Compound, Symmetry, System, Theory, Result, experiment
SmTiFe5Co6, Imm2, -, GGA-PBE, lattice constant a 4.670 Å; lattice constant b 8.501 Å; lattice constant c 8.426 Å, -
ZnSiS3, R3c, -1% uniaxial strain along [0001], GGA-PBE, lattice constant a 6.089 Å; lattice constant c 16.08 Å; density 3.659 g/cm³; mean distance to the nearest neighbour 2.299 Å; shortest distance from Si to its first shell of neighbours 2.270 Å; longest distance from Si to its first shell of neighbours 2.477 Å, -
TaC (tantalum(IV) carbide), P3m1, at a pressure of 6 GPa, GGA-PBEsol, lattice constant a 3.377 Å; lattice constant c 27.13 Å; density 11.96 g/cm³; mean distance to the nearest neighbour 2.050 Å; shortest distance from C to its first shell of neighbours 2.036 Å; longest distance from C to its first shell of neighbours 2.072 Å, "TaC (cubic, Fm-3m) at ambient pressure: density 14.5 g/cm³ (293 K)"
alpha-copper indium selenide, -, -, GGA-PBEsol, lattice constant a 5.767 Å; lattice constant c 11.61 Å; density 5.786 g/cm³; mean distance to the nearest neighbour 2.452 Å; shortest distance from In to its first shell of neighbours 2.619 Å; longest distance from In to its first shell of neighbours 2.619 Å, "a = 5.785, c = 11.56 Å (chalcopyrite, 298 K), density 5.77 g/cm³ (chalcopyrite)"
MnFe4Pt2Ni3, Pm, +0.5% uniaxial strain along [010], GGA-PBE, lattice constant a 6.352 Å; lattice constant b 2.679 Å; lattice constant c 7.699 Å; density 11.06 g/cm³; mean distance to the nearest neighbour 2.526 Å; shortest distance from Ni to its first shell of neighbours 2.519 Å, -
Na4IrO4, I4/m, at a pressure of 10 GPa, GGA-PBEsol, lattice constant a 6.792 Å; lattice constant c 4.503 Å; density 5.566 g/cm³; mean distance to the nearest neighbour 2.048 Å; shortest distance from Na to its first shell of neighbours 2.237 Å; longest distance from Na to its first shell of neighbours 2.289 Å, "Na4IrO4 (tetragonal, I4/m) at ambient pressure: a = 7.184, c = 4.725 Å (300 K, powder XRD)"
ordered Hf0.5Zr0.5O2, P-4m2, -, GGA-PBEsol, lattice constant a 3.569 Å; lattice constant c 5.154 Å; density 8.440 g/cm³; mean distance to the nearest neighbour 2.067 Å; shortest distance from Zr to its first shell of neighbours 2.073 Å; longest distance from Zr to its first shell of neighbours 2.073 Å, -
kesterite-type copper zinc tin sulphide, -, -, r²SCAN, lattice constant a 5.412 Å; lattice constant c 10.82 Å; density 4.604 g/cm³; mean distance to the nearest neighbour 2.322 Å; shortest distance from Sn to its first shell of neighbours 2.437 Å; longest distance from Sn to its first shell of neighbours 2.437 Å, "a = 5.455, c = 10.85 Å, density 4.49 g/cm³ (tetragonal)"
La3YO6, Pm, -, r²SCAN, lattice constant a 6.046 Å; lattice constant b 3.878 Å; lattice constant c 6.692 Å; density 6.366 g/cm³; mean distance to the nearest neighbour 2.346 Å; β of the conventional cell 90.22 °, -
CaMn3Zr4O12, Im-3, -, PBE+U, lattice constant a 7.971 Å, -
Pb2NiB2O6, P21/c, -, PBE+U, lattice constant a 5.691 Å; lattice constant b 9.086 Å; lattice constant c 6.360 Å; β of the conventional cell 116.2 °, -
ordered Si0.5Sn0.5, Amm2, -, r²SCAN, lattice constant a 5.438 Å; lattice constant b 10.32 Å; lattice constant c 6.266 Å; density 5.544 g/cm³; mean distance to the nearest neighbour 2.624 Å; shortest distance from Sn to another atom 2.675 Å, -
Ru2B3C, Pmn21, -, GGA-PBE, lattice constant a 2.806 Å; lattice constant b 8.264 Å; lattice constant c 4.606 Å; density 7.667 g/cm³; mean distance to the nearest neighbour 1.867 Å, -
La4BiSb3, Pm-3m, -, r²SCAN, lattice constant a 6.586 Å; density 6.568 g/cm³; mean distance to the nearest neighbour 3.293 Å; shortest distance from Bi to its first shell of neighbours 3.293 Å; longest distance from Bi to its first shell of neighbours 3.293 Å, -
NaMnBi, P4/nmm, (110)-plane biaxial strain: -1.5%, r²SCAN, lattice constant a 4.531 Å; lattice constant c 7.517 Å; density 6.176 g/cm³; mean distance to the nearest neighbour 2.978 Å; strain normal to the (110) plane 1.184 %, "unstrained NaMnBi (P4/nmm): a = 4.571, c = 7.743 Å (neutron powder diffraction)"
double perovskite Bi2MnNiO6, P21/c, -, PBE+U, lattice constant a 5.413 Å; lattice constant b 5.695 Å; lattice constant c 9.446 Å; β of the conventional cell 124.8 °, -
YScAl4N6, Cm, -, r²SCAN, lattice constant a 15.67 Å; lattice constant b 3.014 Å; lattice constant c 5.403 Å; density 4.481 g/cm³; mean distance to the nearest neighbour 2.048 Å; β of the conventional cell 108.9 °, -
CdZnTiSe4, I-4, (001)-plane biaxial strain: -3%, GGA-PBEsol, lattice constant a 5.401 Å; lattice constant c 11.81 Å; density 5.223 g/cm³; mean distance to the nearest neighbour 2.432 Å; shortest distance from Se to its first shell of neighbours 2.392 Å; longest distance from Se to its first shell of neighbours 2.621 Å, -
ReWS4, Pm, +1.5% [100] uniaxial strain, PBE+D3(BJ), lattice constant a 5.536 Å; lattice constant b 3.118 Å; lattice constant c 6.276 Å; density 7.980 g/cm³; mean distance to the nearest neighbour 2.393 Å; shortest distance from Re to its first shell of neighbours 2.379 Å, -
YHf2Ta, Pmm2, -, GGA-PBE, lattice constant a 3.166 Å; lattice constant b 5.055 Å; lattice constant c 5.768 Å; density 11.28 g/cm³; mean distance to the nearest neighbour 3.066 Å; shortest distance from Y to its first shell of neighbours 3.165 Å, -
Al4P2AsSb, Pmm2, at 4 GPa, GGA-PBEsol, lattice constant a 3.961 Å; lattice constant b 7.932 Å; lattice constant c 5.585 Å; density 3.468 g/cm³; mean distance to the nearest neighbour 2.395 Å; shortest distance from Sb to its first shell of neighbours 2.561 Å, -
TiTaAl6, Cmmm, +1.5% biaxial strain in the (010) plane, r²SCAN, lattice constant a 5.487 Å; lattice constant b 8.499 Å; lattice constant c 5.491 Å; density 5.067 g/cm³; mean distance to the nearest neighbour 2.741 Å; shortest distance from Ti to its first shell of neighbours 2.744 Å, -
HfW2CN2, P3m1, at a pressure of 2 GPa, GGA-PBEsol, lattice constant a 3.134 Å; lattice constant c 17.91 Å; density 12.78 g/cm³; mean distance to the nearest neighbour 1.985 Å, -
monoclinic HfO2, P21/c, +2% biaxial strain in the (001) plane, GGA-PBE, lattice constant a 5.267 Å; lattice constant b 5.313 Å; lattice constant c 5.271 Å; density 9.640 g/cm³; mean distance to the nearest neighbour 2.120 Å; shortest distance from O to its first shell of neighbours 2.089 Å, "HfO2 (P21/c): a = 5.117, b = 5.175, c = 5.291 Å (on the paper's own axes); unstrained HfO2 (monoclinic, P21/c): density 10050 kg/m³"